Within GGA-PBE, a neutral vacant Sn site (3-fold site) in Sn₂GeSTe₂ in No. 156 (24 atoms per supercell, pure elements as reference) is found to have an E_form of 0.67 eV.
Within PET-OMat-S (machine-learned potential), a neutral vacant Al site (next to 3 As and 1 P) in Al₂PAs in No. 160 (52 atoms per supercell, pure elements as reference) is found to have an E_form of 4.09 eV.
The (100) face of SnHfSr₂O₆ in No. 87 (t_film = 8.7 Å) was studied in GGA-PBE, where its electron affinity χ equals 3.47 eV.
The (110) surface of bct Sn in I4/mmm (20.1 Å film) was studied in GGA-PBE, where its mean nearest-neighbour (NN) spacing equals 3.257 Å, its slab thickness between the outermost nuclei equals 17.25 Å and its separation of the closest pair of atoms equals 3.224 Å.
Zn substituting for In in In3GaN4 in P-43m (1 in 12) was studied in GGA-PBEsol (remark: doubtful), where its energy of substitution equals 1.21 eV.
Within r²SCAN, Al on the Ge site (site 1 of 3) in SnGe₃C₄ in No. 6 (site fraction 1/12) is found to have a calculated electronic gap between occupied and empty levels of 0.000 eV.
Within LDA, yttrium indate in No. 155 is found to have a volume of 13.1 Å³/atom. Experiment gives YInO3 (P63cm) a volume of 13.86 Å³/atom (diffraction).
S on the N site (site 3 of 8) in GeSi₅N₈ in No. 6 (site fraction 1/16) was studied in PBE+D3(BJ), where its total spin moment m_s of the cell equals 0.999 μB and its largest single-site spin moment (m_max) equals 0.086 μB.